Co2P (P-6) by r2SCAN → atomic volume 11 Å³/atom [expt.: Co2P (Pnma): volume = 10.92 Å³/atom (diffraction)]
OsBe2 (I4/mmm) by r2SCAN → atomic volume 10 Å³/atom
Na2PdH4 (P4/mmm, tetragonal) by r2SCAN → atomic volume 13 Å³/atom
Sc3HfN4 (Cmmm, orthorhombic) by PBEsol → atomic volume 11 Å³/atom
MgBeAl3B7 (P-6m2, hexagonal) by r2SCAN → atomic volume 9 Å³/atom
Lu4HfO8 (Cmc21) by r2SCAN → atomic volume 15 Å³/atom
Pb3SnGe4Te8 (R3m) by r²SCAN+rVV10 → atomic volume 30 Å³/atom
Li2InGaTe4 (I-4, tetragonal) by r²SCAN+rVV10 → atomic volume 31 Å³/atom
SrMg2Sb2 (P-3m1, trigonal) by r2SCAN → atomic volume 30 Å³/atom [expt.: volume = 29.96 Å³/atom (diffraction)]
WMoTe2Se2 (P-6m2, hexagonal) by rev-vdW-DF2 → atomic volume 23 Å³/atom
GaPHI (P3m1, trigonal) by r²SCAN+rVV10 → atomic volume 23 Å³/atom
LiSm3SiTe3S4 (P63, hexagonal) by r2SCAN → atomic volume 25 Å³/atom
KBa2SrTi2Ta2O12 (P-4m2, tetragonal) by r2SCAN → atomic volume 13 Å³/atom
HfTiN2 (Fd-3m, cubic) by r2SCAN → atomic volume 11 Å³/atom
thallous hydroxide (R3m, rhombohedral) by optB86b-vdW → atomic volume 18 Å³/atom
TbCuTe2 (P3m1, trigonal) by r²SCAN+rVV10 → atomic volume 28 Å³/atom